Calculated properties

| compound | space group | case | functional | remark | result | expt. |
|---|---|---|---|---|---|---|
| C2H3AuClN | P2_1/m | - | M08-SO | - | theoretical lowest direct bandgap 7.131 eV | - |
| NbScO4 | C2/c | - | GW (G0W0@r²SCAN) | - | theoretical band gap 5.01 eV | NbScO4 (P2/c): optical gap 4.8 eV (from a fit with excitons, not a Tauc plot, at room temperature, by diffuse reflectance, on a powder) |
| PbNiLuLi | F-43m | - | PBE0-1/3 | - | theoretical band gap 0.99 eV | - |
| Ni2Ca2O5 | P4/mmm | - | OFR2 | doubtful: it includes the strain energy of another functional's geometry | formation enthalpy -1.85 eV atom⁻¹ | - |
| HgSiSe | P3m1 | external pressure of 2 GPa | PET-MAD-S 1.6 (machine-learned potential) | doubtful: it relaxed to a cell whose proportions differ from the given one's by over 8% | mean atomic volume 22.5 Å^3/atom | - |
| Cd4ZnHgS6 | P1 | - | PBEsol | - | hole effective mass (harmonic mean over directions) 0.245 m₀ | - |
| AgCl | R3m | - | HSE06 | - | theoretical lowest direct bandgap 2.649 eV; hole effective mass (harmonic mean over directions) 0.917 m₀ | AgCl (Fm-3m): smallest direct gap 5.15 eV (single crystal, direct transition at zone centre) |
| NiSr3O4 | R-3c | - | PBEsol | - | theoretical band gap 0.58 eV | - |